Simulation summary

compound & symmetry & system & experiment & functional & remark & result \\
\hline
(SF3)(BF4) & Pnma & - & volume 13.77 Å³/atom (diffraction) & r²SCAN & - & average volume per atom 13.3 Å3/atom \\
ScMo$_{2}$C$_{2}$H & Imm2 & (103) slab & - & r²SCAN & - & surface energy σ 1.61 J m⁻² \\
Tl$_{4}$BaSe$_{7}$ & P42$_{1}$2 & - & - & r²SCAN+rVV10 & - & net magnetic moment μ 0.00 μ_B/atom \\
Cu$_{2}$PtO$_{3}$ & Cccm & temperature: 300 & - & r²SCAN+U & without scattering by spins & largest eigenvalue of κ$_{lat}$ (r2SCAN+U, phonon BTE, T = 300 K) 47.47 W/(m·K); average lattice thermal conductivity of the isotopically pure crystal at 300 K (BTE, r2SCAN+U) 42.83 W/(m·K); κ$_{L}$ along a at 300 K (BTE, r2SCAN+U) 47.47 W/(m·K); lattice thermal conductivity along the b axis at 300 K (BTE, r2SCAN+U) 31.91 W/(m·K); r²SCAN+U Boltzmann transport lattice thermal conductivity κ$_{lat}$ along [001] at 300 K 46.05 W/(m·K) \\
Ni11O12 & P-3m1 & double counting: fixed, bands: r2scan, kelvin: 600 & - & r²SCAN+DMFT at 600 K with a fixed double counting & - & relative change in ρ at one-tenth of the assumed scattering rate 6 %; paramagnetic-state electron thermal conductivity at 600 K from dynamical mean-field theory 2.5 W/(m·K) \\
O3-NaCoO2 & R-3m & - & - & the Bethe-Salpeter equation (on r²SCAN's bands) & - & S$_{1}$ exciton binding energy (BSE) 1.406 eV; first bright exciton energy above S$_{1}$ 845 meV; energy spacing from the lowest singlet exciton (S$_{1}$) to the first nondark one 845 meV; total oscillator strength of the lowest bright exciton 0.15 per nm³; oscillator strength of the first bright exciton along its strongest polarization direction 0.4 per nm³; E(S$_{1}$) − E(T$_{1}$) 668.1 meV \\
Co4Zn9 & I-43m & (110) surface & - & r²SCAN & - & surface energy σ 1.33 J m⁻² \\
CaV$_{2}$O$_{4}$ & C222$_{1}$ & - & - & r²SCAN+U & - & net magnetic moment μ 0.00 μ_B/atom \\
Er11Ga2Si10 & Immm & - & - & r²SCAN+rVV10 & - & current spin polarization P (majority minus minority) 0.00 %; square root of the Fermi-surface average of v_F² 4.30 10⁵ m/s; smallest principal plasma frequency 1.78 eV; ρλ product 20.3 10⁻¹⁶ Ω m²; resistivity × electron MFP, best axis 8.7 10⁻¹⁶ Ω m²; highest ρλ among the transport axes 69.5 10⁻¹⁶ Ω m² \\
BaSnAs$_{2}$ & I$\bar{4}$2d & - & - & r²SCAN+rVV10 & - & density 5.41 g/cm3; E$_{coh}$ 3.68 eV/atom \\
Sr$_{3}$Al$_{2}$O$_{6}$ & R3c & (11$\bar{2}$6) slab & - & r²SCAN & perhaps lowered by a distortion & surface energy σ 1.30 J m⁻² \\
YScN$_{2}$ & R$\bar{3}$m & - & - & r²SCAN with the gap of HSE06, with independent particles & - & k$_{film}$(193 nm) 1.18; film refractive index at 193 nm 2.66 \\
La$_{3}$SnO$_{6}$ & R$\bar{3}$ & - & - & HSE06 & - & calculated VBM–CBM gap 3.31 eV \\
hexagonal Cu$_{3}$P & - & - & formation enthalpy -125 kJ/mol & r²SCAN+rVV10 & - & ΔE$_{f}$ -0.04 eV/atom \\
Cs8Rb3O4 & P-3m1 & - & - & r²SCAN & - & lowest plasma energy ħω_p over all polarisations 0.38 eV; middle principal plasma frequency normalised by the highest 1; flat-surface absorptance averaged over the solar spectrum 74 %; visible light transmittance of a film 10 nm thick 83 %; localized surface plasmon resonance quality factor −ε$_{1}$/ε$_{2}$ at 633 nm 0.00; optical reflectance for 633 nm light 21 % \\
BaCd$_{2}$Sb$_{2}$ & I4$_{1}$/amd & - & - & r²SCAN & - & average volume per atom 38.3 Å3/atom \\
TeO$_{2}$ & P$\bar{4}$2$_{1}$m & (001) slab & - & r²SCAN & - & surface energy σ 0.06 J m⁻² \\
ThPtHg & P$\bar{6}$m2 & - & - & r²SCAN+rVV10 & - & average volume per atom 22.6 Å3/atom \\
Mn2BiTe & P4/nmm & double counting: fixed, bands: r2scan, kelvin: 600, wavelength: 5000 & - & r²SCAN+DMFT at 600 K with no U on the anions and a fixed double counting, paramagnetic, from the conductivity under 0.5 eV & - & DMFT plasma energy from the partial conductivity sum rule with a cutoff of 0.5 eV 2.35 eV \\
Li4Ca3O5 & R-3m & - & - & HSE06 & - & calculated VBM–CBM gap 5.69 eV \\
alpha-HgS & - & - & - & r²SCAN+rVV10 & - & shear modulus 15 GPa; modulus of elasticity in tension 37 GPa \\
Y$_{8}$ZnHf$_{7}$N$_{16}$ & R$\bar{3}$m & (10$\bar{1}$4) slab & - & r²SCAN & - & surface energy σ 1.35 J m⁻² \\
CuSbTe$_{2}$ & Pnma & temperature: 600, bands: hse06, carriers: holes, doping: 19 & - & r²SCAN's bands fitted to HSE06's (with spin-orbit coupling) & - & E$_{g}$ of the adopted band structure in HSE06 with spin-orbit interaction 0.62 eV \\
HgZnTe2 & I-42d & temperature: 300 & - & Boltzmann equation in PET-MAD, on a structure that the potential relaxed and DFT didn't & - & isotropic average of the lattice thermal conductivity κ$_{l}$ at 300 K from MLP-based BTE calculations 1.69 W/(m·K); lattice thermal conductivity along the most conductive direction at 300 K from the Boltzmann transport equation with a machine-learned potential 1.71 W/(m·K); min. principal κ$_{L}$ (300 K, BTE, MLIP) 1.64 W/(m·K); anisotropy factor κ$_{lat}$(max)/κ$_{lat}$(min) at T = 300 K from the BTE with MLIP force constants 1.04; direction-averaged LTC in the isotopically pure limit at 300 K (MLP-based phonon BTE) 1.70 W/(m·K); MLIP-predicted mean relative line width of the phonon modes at 300 K from the Peierls-Boltzmann equation 2.70 % \\
ScW$_{2}$C$_{3}$ & P6$_{3}$/mcm & - & - & r²SCAN & - & r2SCAN-calculated λ × mean-squared phonon energy 342 meV²; ω$_{log}$ (r2SCAN) 14.8 meV \\
Ta4ZnGaC & F-43m & - & - & r²SCAN, intrinsic part, bands filled at 300 K & - & spin Hall conductivity (r2SCAN) -760 ħ/e S/cm; collinear spin Hall conductivity from r2SCAN with spins parallel to the spin current 0 ħ/e S/cm \\
SrWO$_{4}$ & I4$_{1}$/amd & temperature: 300 & SrWO4 (I41/a): thermal conductivity 3.133 W/(m K) (in the basal plane, 303.15 K, laser flash diffusivity with DSC specific heat); SrWO4 (scheelite, I41/a): thermal conductivity 2.948 W/(m K) (along c) & Boltzmann equation in PET-MAD, on a structure that the potential relaxed and DFT didn't & - & proportion of lattice thermal conductivity due to interband phonon tunnelling at 300 K (Boltzmann transport, machine-learned interatomic potential) 10.24 %; fraction of the scattering of heat-carrying phonons arising from four-phonon (4ph) processes at 300 K in a Boltzmann transport calculation with a machine learning interatomic potential (MLIP) 20.4 %; phonon MFP at 50% of cumulative κ$_{L}$ at 300 K from the Boltzmann transport equation with an MLIP 12.1 nm; κ$_{L}$ along a at 300 K (MLIP, BTE) 2.14 W/(m·K); κ$_{L}$ along b at 300 K (BTE, MLIP) 2.14 W/(m·K); lattice contribution to the c-axis thermal conductivity at 300 K from Boltzmann transport theory with a machine learning potential (MLP) 3.15 W/(m·K) \\
L12 TiNi$_{3}$ & - & - & - & r²SCAN & - & calculated VBM–CBM gap 0.00 eV \\
PdPb2Bi2 & P4/nmm & - & - & linear response in PBEsol & - & electron-phonon coupling constant λ 0.99 \\
BaAgTiSbO$_{6}$ & F$\bar{4}$3m & - & - & r²SCAN & - & net magnetic moment μ 0.00 μ_B/atom \\
InGaS2 & R3m & bands: hse06, direction: fastest, kelvin: 300, field: 100, length: 50 & - & ensemble Monte Carlo (on r²SCAN's valleys corrected by HSE06) & - & peak drift velocity v$_{p}$ of electrons 1.11 10⁷ cm/s; field strength at which the electron drift velocity rises to 90% of its maximum 42 kV/cm; threshold field E$_{th}$ for peak electron velocity 59 kV/cm; relative decrease in electron velocity between the peak-velocity field and twice that field 32 %; electron drift velocity v$_{d}$ at E = 100 kV/cm 0.85 10⁷ cm/s; mean electron energy ⟨E⟩ (F = 100 kV/cm) 0.286 eV \\
AuSbS$_{2}$ & P2$_{1}$/c & - & - & r²SCAN & - & ΔE$_{f}$ -0.20 eV/atom \\